First-principles data

Within r2SCAN+rVV10, CdNi2Br6 (P-31m) is found to have a direction-averaged hole mass m_h (harmonic mean) of 0.920 m_0, a G_VRH of 12.44 GPa, an aggregate Young's modulus Y (VRH) of 32.10 GPa, an elastic tensor component C11 of 77.49 GPa, an elastic tensor component C12 of 25.43 GPa and an elastic tensor component C13 of 9.10 GPa.

Within HSE06, Pb7 S8 Sn1 (Fm-3m) is found to have a calculated direct band gap of 0.408 eV and a direction-averaged hole mass m_h (harmonic mean) of 0.100 m_0.

Within PBEsol, HfZrMn4 (F-43m) (spins parallel) is found to have an average volume per atom of 13.7 Å3/atom.

copper dioxide (CuO2) (R-3m) was studied in r2SCAN+D3(BJ), where its near-Fermi-level density of states (DOS, window half-width ≈ 0.2 eV) equals 0.891 states/eV per atom and its ⟨v_F⟩ equals 2.261 10⁵ m/s.

Within LDA, Al1 Co2 Ta1 (P4/mmm) (remark: doubtful: it includes the strain energy of another functional's geometry) is found to have a ΔE_f of -0.45 eV atom⁻¹.

Within LDA, Cu6 Ni1 (C2/m) (ε_[010] = +1.5%, uniaxial) is found to have a near-Fermi-level density of states (DOS, window half-width ≈ 0.2 eV) of 0.419 states/eV per atom.

Within TASK, F6 Na1 Rh1 Sr1 (P312) is found to have a calculated band-gap energy of 2.84 eV.

Within PBEsol+DMFT, WV4 (I4/m) is found to have a largest screened d-shell local moment in the paramagnetic phase of 0.283 μ_B, a maximum short-time (τ = 0) d-shell moment of 1.889 μ_B and a quasiparticle mass enhancement of 1.278.

elemental tin (Sn) (C2/m) was studied in r²SCAN, where its average volume per atom equals 37.9 Å3/atom. Experimentally, Sn (I41/amd) has a volume of 27.05 Å³/atom (diffraction).

S1 Sc1 Y1 (P4/nmm) was studied in PET-MAD-S 1.6 (machine-learned potential) (remark: without LO-TO splitting), where its maximum zone-center phonon frequency (no LO-TO splitting) equals 343 cm-1.

Within PBEsol, Ta15 Ti1 (Pm-3m) is found to have a polycrystalline Poisson's ratio ν (Hill average) of 0.362, an aggregate compressional wave velocity V_P of 4.155 km/s, a transverse sound velocity v_t of the polycrystalline aggregate of 1.931 km/s and a Debye temperature (elastic) of 248.9 K.

Within LDA, Ag1 Ti1 (Pm-3m) is found to have a net magnetic moment μ of 0.43 Bohr magnetons per atom.

Within r²SCAN, Mn1 Sb2 Ti1 (P-3m1) (lattice fixed to that of MnHfSb2) is found to have a calculated band-gap energy of 0.00 eV.

Within PET-OMAD-S+D3(BJ) (machine-learned potential), C4H6Te2 (Fdd2) is found to have an average volume per atom of 13.3 Å3/atom.

Ca6 Hf1 S8 (Fm-3m) (ε_[111] = -1.5%, uniaxial) was studied in r²SCAN, where its average volume per atom equals 23.9 Å3/atom.

Within MACE-MPA-0 (machine-learned potential), Fe1 Mn3 Ni12 (Im-3m) is found to have a softest optical mode frequency at q = 0 (negative if unstable) of 136.1 cm-1.

F1 O4 Rb3 (I4/mmm) was studied in r²SCAN, where its ΔE_f equals -1.32 eV atom⁻¹.

As3 Rh4 Sb1 Zr4 (P-43m) (ε_[001] = -1.5%, uniaxial) was studied in r²SCAN (remark: doubtful), where its average electron effective mass equals 0.35 m_0.

Within SevenNet-l3i5 (machine-learned potential), Re3 Si1 (Fm-3m) is found to have an average volume per atom of 14.2 Å3/atom.

Cs8 S1 Se1 Te2 (P2/m) was studied in r²SCAN, where its average electron effective mass equals 0.34 m_0.

La1 O1 Se1 (Cmce) was studied in PBEsol (remark: doubtful), where its direction-averaged hole mass m_h (harmonic mean) equals 0.554 m_0.

Nb1 O4 Rb3 (I-42m) was studied in SCAN+rVV10, where its direction-averaged hole mass m_h (harmonic mean) equals 4.008 m_0.

β-indium(II) selenide (external pressure of 0.5 GPa) was studied in rev-vdW-DF2, where its softest optical mode frequency at q = 0 (negative if unstable) equals 12.32 cm-1.

O4 Rb3 Sb1 (Imm2) was studied in SCAN0, where its calculated band-gap energy equals 5.00 eV.

tetragonal molybdenum monoboride was studied in PBEsol, where its ΔE_f equals -0.57 eV atom⁻¹. When MoB (I41/amd) is measured, the formation enthalpy is -104 kJ/mol (at 298 K).

Within TPSS, hcp elemental magnesium (remark: doubtful) is found to have a near-Fermi-level density of states (DOS, window half-width ≈ 0.2 eV) of 0.375 states/eV per atom.

zinc metasilicate (ZnSiO3) (Ibam) (+2% axial strain along [001] at fixed cross-section) was studied in r²SCAN, where its ε_s equals 5.4.

Within PET-OMat-S (machine-learned potential), CeCo3B2 (P6/mmm) is found to have a ΔE_f of -0.48 eV atom⁻¹.

Within vdW-DF3-opt2, Hg1 In4 Pd1 (P4/mmm) is found to have an average volume per atom of 24.7 Å3/atom.

Cl1 Ru1 Te1 (P-1) was studied in r2SCAN+rVV10, where its unit-cell edge length a equals 3.795 Å, its unit-cell edge length b equals 6.148 Å, its cell length c equals 6.633 Å, its mass per unit volume equals 6.630 g/cm³ and its average nearest-neighbor distance ⟨d_NN⟩ equals 2.460 Å.

titanium orthosilicate (TiSiO4) (Pmmm) (-3% biaxial strain parallel to (001), zero out-of-plane strain) was studied in PET-OMat-S (machine-learned potential), where its strain-induced change in total energy equals 38.81 meV atom⁻¹ and its avg. in-plane stress (+ = tension) equals -23.54 GPa.

Within SevenNet-0 (machine-learned potential), Ba4 Ni1 O8 Sb1 (Cmmm) is found to have a softest optical mode frequency at q = 0 (negative if unstable) of 72.06 cm-1.